| formula | space group | system | functional | remark | calculated band gap [eV] | measured |
|---|---|---|---|---|---|---|
| C23H12F3NO6Te4 | P-1 | - | HSE06+D3(BJ) | - | 1.46 | - |
| Ca2IrAlO6 | C2/m | in the unit cell of Ca2IrGaO6 | DFT (PBEsol) | - | 0.00 | - |
| Ni12AlAgCu2 | P-1 | -1.5% (010) biaxial strain | hybrid DFT (HSE06) | - | 0.00 | - |
| Sn3ZrS3Se5 | P3m1 | - | MS2 | - | 0.92 | - |
| NaAlS2 | P-3m1 | - | DD-r2SCANH | - | 4.36 | - |
| ScMnF5 | C2/c | - | hybrid DFT (HSE06) | - | 5.55 | - |
| YCd2Al2 | I4/mmm | - | hybrid DFT (HSE06) | - | 0.00 | - |
| CsCl-type iron monoaluminide | - | -0.8% (111) biaxial strain | DFT (r2SCAN) | - | 0.00 | unstrained FeAl (Pm-3m): band gap 0 eV (metallic, no gap) |
| sodium niobate (NaNbO3) | P4mm | under +3.6% shear between [001] and [110] | GLLB-SC | - | 4.22 | unstrained NaNbO3 (Pbcm): band gap 3.4 eV (approximate typical value) |
| C13H16Ru | P212121 | pressure: 8 GPa | vdW-DF-cx | - | 3.12 | - |
| TiNb4 | C2/m | -0.8% uniaxial strain parallel to [100] | DFT-LDA | - | 0.00 | - |
| CaIrPb2 | Cmcm | -1% (001) biaxial strain | HSEsol | - | 0.00 | - |
| SnPt2SSe5 | P3m1 | -3.6% biaxial strain in the (0001) plane, other dimensions held | r2SCAN+D3(BJ) | doubtful | 0.46 | - |
| Bi4P2Se3 | P-3m1 | on the lattice of Bi4As2Se3 | rev-vdW-DF2 | - | 0.20 | - |
| V4PbC2As | P-6m2 | - | PBEsol+DMFT | - | 0.00 | - |
| Sc6SeTe8 | P3m1 | +2% (0001) biaxial strain | hybrid DFT (HSE06) | - | 1.21 | - |